DFT results

compound & symmetry & system & functional & remark & result & experimental value \\
\hline
Zn2CdSSe2 & Cm, No. 8 & +3% uniaxial strain along [100], other dimensions held & r²SCAN & - & calculated minimum vertical band gap 1.395 eV & - \\
double perovskite barium manganese tungstate & - & - & WC & not the ground state & net magnetic moment μ 0.5 μ_B/atom & - \\
CuPdLa2 & Fm-3m, No. 225 & - & HSE & - & frequency of the lowest Γ-point optical mode (negative values denote imaginary frequencies) 41.74 cm⁻¹ & - \\
Hg3ZnSeTe3 & R3m, No. 160 & - & DFT-LDA & - & V/N 31 Å^3/atom & - \\
TiW5 & P-3m1 & - & r²SCAN & - & (ρλ)_c 10.64 10⁻¹⁶ Ω m² & - \\
Cd4BeSeTe4 & Imm2, No. 44 & - & GGA-PBEsol & - & transverse elastic wave velocity in the polycrystal 1.685 km s⁻¹; Θ_D (elastic) 180.9 K & - \\
α-Ga2O3 & R-3c & - & GGA-PBEsol & - & V/N 10 Å^3/atom & Ga2O3 (C2/m): volume 10.44 Å³/atom (273 K, diffraction) \\
27R-silicon carbide & R3m, No. 160 & -1.6% biaxial strain in the (0001) plane & EDIP (force field) & - & V/N 10 Å^3/atom & unstrained SiC (27-layer polytype, R3m): volume 10.34 Å³/atom (diffraction) \\
cesium lead tribromide & I4/mcm, No. 140 & - & GGA-PBEsol & - & V/N 39 Å^3/atom & CsPbBr3 (Pnma): volume 39.66 Å³/atom (293 K, diffraction) \\
AuTaZr2N & P4/mmm, No. 123 & - & AM05 & - & electronic density of states near the Fermi level (within about 0.2 eV) 0.549 states/eV per atom & - \\
ZnCd2Mg2Te5 & R3m, No. 160 & +1.12% shear strain between [0001] and [1-100] & HSE & - & calculated band gap 2.0 eV & - \\
Mn2InC2 & Cmmm & - & HSE & not the ground state; doubtful & V/N 13 Å^3/atom & - \\